DFT results

r²SCAN run on Ti3Ta2Co4Cu (P4mm, #99) finished: density of states within about 0.2 eV of the Fermi level = 0.641 states/eV per atom, spin polarisation near the Fermi level = 35.76 %, largest spin moment on one atom = 1.579 μB
HSE06@PBE run on stishovite (SiO2) (P42/mnm) finished: theoretical band gap = 7.85 eV; vs experiment: optical gap = 8.75 eV (single crystal, 290 K, optical absorption threshold)
SevenNet-0 (machine-learned potential) run on ordered GeS0.6Te0.4 (I4/mmm, #139) finished: lowest optical phonon at the zone centre (negative if imaginary) = -202.6 cm⁻¹
MEAM (force field) run on MnCo7 (P4/mmm, #123), -2.4% equibiaxial strain in (001) finished: energy relative to the unstrained cell = 10.45 meV/atom, mean in-plane stress, positive in tension = -6.431 GPa
revPBE run on PtNi3Al4 (P4/mmm, #123), +2.4% biaxial strain parallel to (001), zero out-of-plane strain finished: density of states at the Fermi level = 0.429 states/eV per atom
LDA run on 1T-platinum ditelluride finished: volume = 23.5 Å³/atom; vs experiment: volume = 24.43 Å³/atom (diffraction)
PBE+D3(BJ) run on Bi3SbTe6 (Pm, #6), +3% equibiaxial strain in (001) finished: energy relative to the unstrained cell = 11.19 meV/atom, mean in-plane stress, positive in tension = 1.743 GPa
PBEsol run on Fe2Co2PtNi3 (P4mm) (remark: doubtful: it includes the strain energy of another functional's geometry) finished: formation energy = -0.07 eV/atom
PBE run on TaNbSe8 (P422) finished: elastic constant C33 = 125.4 GPa, elastic constant C44 = 25.44 GPa
r²SCAN run on Sr2TiRuO6 (I4/m, #87), in the Sr2HfRuO6 lattice finished: mean distance to the nearest neighbour = 2.150 Å, mean distance from the Ti site to its 6 nearest neighbours = 1.995 Å
PW91 run on B4 magnesium oxide finished: hole mass (harmonic mean over directions) = 1.032 m_e
r2SCAN+rVV10 run on B2 nickel monoaluminide (Pm-3m, #221) finished: volume = 11.7 Å³/atom; vs experiment: volume = 11.96 Å³/atom (diffraction)
PET-OMat-S (machine-learned potential) run on ZrGeSi4N8 (I-4, #82) finished: lowest optical phonon at the zone centre (negative if imaginary) = 84.77 cm⁻¹
PBEsol run on NbWS4, freestanding sheet, uniaxial ΔL/L0 = -2% along the in-plane direction orthogonal to a shortest lattice vector finished: transverse strain in the plane = 0.577 %
PBEsol run on Sr3Rh2S7 (I4/mmm, #139) finished: density = 4.649 g/cm³, mean distance to the nearest neighbour = 2.517 Å, lattice constant a = 4.473 Å, lattice constant c = 24.74 Å, mean distance from the Rh site to its 5 nearest neighbours = 2.313 Å
MACE-MPA-0 (machine-learned potential) run on B2 SbIn finished: elastic constant C11 = 33.06 GPa, elastic constant C12 = 47.61 GPa, elastic constant C44 = 6.67 GPa
PBE+D3(BJ) run on ZrSn3S8 (C2/m, #12), uniaxially strained by -0.5% along [010] finished: volume = 22.4 Å³/atom
SevenNet-l3i5 (machine-learned potential) run on LiNa2CuSe2 (P-6m2, #187), +0.5% equibiaxial strain in (0001) finished: energy relative to the unstrained cell = 0.362 meV/atom, mean in-plane stress, positive in tension = 0.564 GPa
LDA run on WReS2Se2 (P3m1) finished: density of states within about 0.2 eV of the Fermi level = 0.485 states/eV per atom
r2SCAN+rVV10 run on CoCu (P-6m2) finished: net magnetic moment = 0.89 μB/atom
SevenNet-l3i5 (machine-learned potential) run on wurtzite GaSb (P63mc) (remark: without LO-TO splitting) finished: highest zone-center phonon frequency = 176 cm-1; vs experiment: GaSb (F-43m): highest zone-centre phonon = 226 cm⁻¹ (by Raman scattering, on a bulk sample)
MACE-MPA-0 (machine-learned potential) run on CdGaS2Cl (P2/m, #10) (remark: doubtful: the cell is unstable against strain in DFT) finished: bulk modulus = 43 GPa
WC run on Li2TaSbO6 (R-3, #148) finished: mean electron effective mass = 0.64 m_e
PBEsol run on perovskite potassium magnesium fluoride (Pm-3m, #221) finished: Poisson's ratio (Hill average) = 0.236, longitudinal speed of sound in a polycrystal = 6.498 km/s, transverse speed of sound in a polycrystal = 3.821 km/s, elastic Debye temperature = 539.5 K; vs experiment: Poisson's ratio = 0.233 (cubic perovskite, 293 K, Hill average of single-crystal elastic constants, ultrasonic pulse), longitudinal speed of sound = 6.669 km/s (perovskite, single crystal, 293 K, Hill average of single-crystal constants, ultrasonic pulse), transverse speed of sound = 3.934 km/s (cubic perovskite, 293 K, Hill average of single-crystal elastic constants, ultrasonic pulse), Debye temperature = 556.5 K (perovskite, single crystal, 293 K, from elastic constants, from Hill average velocities, ultrasonic pulse)